Calculated properties

Within r2SCAN, tetragonal AlBiGaP (P-4m2, No. 115) is found to have a volume per atom of 25.6 A^3/atom.

trigonal Be3S5Se3Zn5 (P3m1, No. 156) was studied in PET-OMat-S+D3(BJ) (machine-learned potential), where its volume per atom equals 18.5 A^3/atom.

Within HSE06, monoclinic AuBi3Ni (P2_1/m, No. 11) is found to have a volume per atom of 24.7 A^3/atom.

cubic GeLa2Zn (Fm-3m, No. 225) was studied in HSE06, where its volume per atom equals 26.3 A^3/atom.

tetragonal MgZnZr (P4/nmm, No. 129) (biaxial ε_∥ = +3.6%, (001) plane) was studied in HSE06, where its volume per atom equals 19.8 A^3/atom.

Within r2SCAN, CdHgZn2S4 (R3m) (-3% uniaxial strain along [11-20]) is found to have a volume per atom of 22.2 A^3/atom.

Experimentally, Al2Si4O11 (P-1) has a volume of 13.06 Å³/atom (diffraction). dehydroxylated pyrophyllite (Al2Si4O11) (P-1) was studied in r²SCAN+D3(BJ), where its volume per atom equals 12.8 A^3/atom.

rhombohedral Cd4S2Se3Zn (R3m, No. 160) was studied in LDA, where its volume per atom equals 24.8 A^3/atom.

Experiment gives SeV (P63/mmc) a volume of 16.59 Å³/atom (diffraction). hexagonal SeV (P6_3/mmc, No. 194) was studied in BLYP (remark: not the ground state), where its volume per atom equals 20.3 A^3/atom.

monoclinic CdSSe2TeZn3 (Cm, No. 8) was studied in PET-OMAD-S (machine-learned potential), where its volume per atom equals 24.3 A^3/atom.

Within PET-MAD-S 1.6+D3(BJ) (machine-learned potential), monoclinic GaIn3SSe3 (Cm, No. 8) (pressure: 6 GPa) is found to have a volume per atom of 23.9 A^3/atom.

Ba2SrLa3Ca6 (I4mm) was studied in PET-OMat-S (machine-learned potential), where its volume per atom equals 45.1 A^3/atom.

tetragonal Ba6GaInO10 (I-42m, No. 121) (biaxial ε_∥ = +3%, (001) plane) was studied in PBEsol, where its volume per atom equals 17.8 A^3/atom.

Within HSE06, tetragonal LaO2ScTe (I4mm, No. 107) is found to have a volume per atom of 19.2 A^3/atom.

Within B1WC, rhombohedral As2BeCsK2Rb (R3m, No. 160) is found to have a volume per atom of 36.9 A^3/atom.

Within r²SCAN-L, tetragonal F3Li2Rb (I4/mmm, No. 139) is found to have a volume per atom of 12.0 A^3/atom.